First-principles data

## orthorhombic MnSeO₄ (space group Cmcm)
DFT-HSE06 results
calculated minimum direct energy gap: 3.94 eV

## tetragonal Ba₃In₂O₅Te (space group P4/mmm)
DFT-HSE06 results
calculated minimum direct energy gap: 0.70 eV
calculated Eg^SOC: 0.42 eV
calculated lowest direct bandgap including spin-orbit interaction: 0.42 eV

## orthorhombic SrLaCuS₃ (space group Cmcm)
DFT-HSE06 results
calculated minimum direct energy gap: 2.56 eV
calculated Eg^SOC: 2.31 eV
observed: SrLaCuS3 (alloy, Pnma): band gap = 1.86 eV (diffuse reflectance)

## triclinic RbMnTiS₃ (space group P-1)
DFT-HSE06 results
calculated minimum direct energy gap: 1.85 eV

## monoclinic Tl₃Pu₂TiS₆ (space group C2/m)
DFT-HSE06 results
calculated minimum direct energy gap: 1.80 eV

## KVO2(HPO4) (space group Pbca)
DFT-HSE06 results
calculated minimum direct energy gap: 3.83 eV
calculated Eg^SOC: 3.83 eV

## monoclinic Y₂WO₄(TeO₃)₂ (space group C2/c)
DFT-HSE06 results
calculated minimum direct energy gap: 4.58 eV
calculated Eg^SOC: 4.52 eV
calculated lowest direct bandgap including spin-orbit interaction: 4.55 eV

## orthorhombic SnOF₂ (space group Pca2₁)
r2SCAN+rVV10 results
calculated minimum direct energy gap: 2.99 eV
calculated Eg^SOC: 3.00 eV

## YAlSe3 (space group Ama2)
DFT-HSE06 results
calculated minimum direct energy gap: 2.72 eV
calculated Eg^SOC: 2.61 eV
calculated lowest direct bandgap including spin-orbit interaction: 2.61 eV

## monoclinic SrCoWO₆ (space group C2)
DFT-HSE06 results
calculated minimum direct energy gap: 3.17 eV
calculated Eg^SOC: 3.03 eV

## FrRb3S2 (space group P-4m2)
r2SCAN+rVV10 results
calculated minimum direct energy gap: 2.05 eV
calculated Eg^SOC: 1.87 eV
calculated lowest direct bandgap including spin-orbit interaction: 2.02 eV

## monoclinic TlRuBr₆ (space group C2/m)
DFT-HSE06 results
calculated minimum direct energy gap: 1.31 eV